First-principles data

[PET-OMat-S (machine-learned potential)] Na2CoPbO4 (C2/m): atomic volume = 13 Å³ per atom
[GGA-PBEsol] TiGeSi (Fdd2, No. 43): atomic volume = 15 Å³ per atom
[PET-OMat-S (machine-learned potential)] W₆Mo (Fmmm, No. 69), biaxial ε∥ = +2%, (010) plane: atomic volume = 16 Å³ per atom
[MACE-MPA-0 (machine-learned potential)] MnVO₄ (P2₁/c, No. 14), biaxial ε∥ = +2.4%, (010) plane: atomic volume = 11 Å³ per atom
[DFT-LDA] CdAl₂SnO₆ (P6̄m2, No. 187): atomic volume = 12 Å³ per atom
[PBE+D3(BJ)] Bi2Sb4Se2Te7 (C2/m), +1.6% uniaxial strain along [010]: atomic volume = 31 Å³ per atom
[PET-OMat-S (machine-learned potential)] Ru₃Ir₂Co (P3̄m1, No. 164), uniaxially strained by -0.75% along [0001]: atomic volume = 14 Å³ per atom
[GGA-PBE] B2 RuTi (Pm-3m): atomic volume = 15 Å³ per atom [observed: volume = 14.42 Å³/atom (diffraction)]